CuSb6O8(SO4)2 (P-1): calculated and measured properties

Volume. Calculations give 14.53 Å³/atom with r2SCAN+U+rVV10 and 14.52 Å³/atom with r2SCAN+rVV10. Measurements give 14.58 Å³/atom (293 K, diffraction).